DFT results

At the DFT-PBEsol level, ZrTiNbN3 (P312) shows a mean atomic volume of 10.8 A^3/atom. At the PET-OMat-S+D3(BJ) (machine-learned potential) level, orthorhombic KNbO3 shows a mean atomic volume of 13.4 A^3/atom. Measurements on it find a volume of 12.94 Å³/atom (diffraction). According to BLYP, TiCr5 (C2/m) has an electronic density of states near the Fermi level (within about 0.2 eV) of 0.726 states/eV per atom. According to DFT-HSE06, B19 WIr (Pmma) (ε_biax = -0.75% in the (100) plane) has a calculated band gap Eg of 0.00 eV. At the DFT-PBEsol level, Ni7Al (I4/mmm) (ε_biax = -0.75% in the (100) plane) (remark: without LO-TO splitting) shows a highest phonon wavenumber at q = 0 (without LO–TO splitting) of 349 cm-1. According to HISS, Zr2MgIn (Pmmm) (on the lattice of Zr2ZnIn) has an electronic density of states near the Fermi level (within about 0.2 eV) of 0.492 states/eV per atom and a mean carrier speed at the Fermi energy of 4.671 10⁵ m/s. At the DFT (LDA) level, CaLaCoNi (Amm2) shows an electronic density of states near the Fermi level (within about 0.2 eV) of 0.536 states/eV per atom and a mean carrier speed at the Fermi energy of 2.027 10⁵ m/s. According to DFT-PBEsol, MgCd5S3Se3 (P3m1) has a K0 of 55 GPa. According to DFT-r2SCAN, CuPS3 (P42/mnm) (at 4 GPa) has a mean atomic volume of 18.8 A^3/atom. According to vdW-DF-cx, Sn3PtS6Se2 (P3m1) (remark: doubtful: it includes the strain energy of another functional's geometry) has an E_form of -0.49 eV per atom. According to DFT-PBEsol, WMnFeAl (F-43m) (ε_biax = -1% in the (001) plane) has a mean atomic volume of 12.0 A^3/atom. According to DFT-HSE06, ZnO (P63mc) (+1% biaxial strain in the (11-20) plane) has a frequency of the lowest Γ-point optical mode (negative values denote imaginary frequencies) of 32.10 cm-1. At the DFT-PBEsol level, TaWMoAs3 (R3) (on the lattice of TaWMoP3) shows an electronic density of states near the Fermi level (within about 0.2 eV) of 0.479 states/eV per atom, a direction-averaged Drude plasma frequency of 4.861 eV, an intraband plasma energy for polarisation parallel to the basal plane of 4.242 eV, a c-axis unscreened plasma energy of 5.908 eV, a bulk resistivity × MFP, directional mean of 11.49 10⁻¹⁶ Ω m² and a ρλ perpendicular to the c-axis of 13.84 10⁻¹⁶ Ω m². At the MS1 level, InGa2BAs3P (Cm) shows a mean atomic volume of 21.2 A^3/atom. At the HSE06+BSE level, pyrochlore Lu2Sn2O7 shows a RI at 589 nm (incl. excitons) of 2.095. At the DFT-r2SCAN level, chalcopyrite AgGaS2 (-4.5% equibiaxial strain in (001), other strain components zero) shows an E_strain of 46.48 meV per atom and a ⟨σ∥⟩ (tension positive) of -8.568 GPa. According to TM, La6As2SbBiP2 (C2/m) (remark: doubtful: it includes the strain energy of another functional's geometry) has an E_form of -1.41 eV per atom. At the DFT-HSE06 level, Ba2Ga4Te5Se3 (Pm) shows an E_form of -1.05 eV per atom. According to DFT-r2SCAN, In2GaAsSb2 (P-4m2) (at 8 GPa) has a mean atomic volume of 27.3 A^3/atom. At the DFT-PBEsol level, Sr2CaSb2 (Cmc21) shows an isotropic aggregate VS of 1.724 km s⁻¹ and a Debye temperature from elastic constants of 173.0 K. At the DFT (LDA) level, LaNbO4 (I41/a) (remark: doubtful: it includes the strain energy of another functional's geometry) shows an E_form of -3.53 eV per atom. According to rVV10, vulcanite CuTe (Pmmn) (+4.5% biaxial strain in the (001) plane) has a frequency of the lowest Γ-point optical mode (negative values denote imaginary frequencies) of 65.89 cm-1. According to TM, Sc4AsSbBi2 (P2/m) (remark: doubtful: it includes the strain energy of another functional's geometry) has an E_form of -0.93 eV per atom. At the r²SCAN+D4 level, In4AlAs4Sb (R3m) (remark: doubtful: the gap is so narrow that the bands may be inverted) shows an effective mass of electrons of 0.02 m_e. According to DFT-HSE06, ZrVAs (I4/mmm) has a calculated band gap Eg of 0.00 eV. At the HSEsol level, CaLi2InS4 (I-42m) shows an electronic density of states near the Fermi level (within about 0.2 eV) of 0.573 states/eV per atom. According to DFT-r2SCAN, Fe2Ni3Pt (P4/mmm) has an E_form of -0.08 eV per atom. According to DFT-r2SCAN, Sr6Te2S3Se (C2) has a direction-averaged hole mass mh (harmonic mean) of 0.512 m_e, a highest Γ-point phonon frequency of the simulation cell of 225.6 cm-1 and an E_mix (ref. Sr6S5Se and Sr6Te5Se, both C2/m) of 40.26 meV per atom. At the vdW-DF2 level, Ga4TeS3 (P3m1) (ε_biax = -2.25% in the (0001) plane) shows a mean atomic volume of 26.0 A^3/atom. According to DFT-r2SCAN, PtNi2Al (I-4m2) has an E_form of -0.55 eV per atom. At the TPSS level, Cd3MgTe4 (P-4m2) shows a calculated band gap Eg of 1.34 eV. According to PET-MAD-S 1.6 (machine-learned potential), V2WMo (Fm-3m) has a frequency of the lowest Γ-point optical mode (negative values denote imaginary frequencies) of 176.2 cm-1.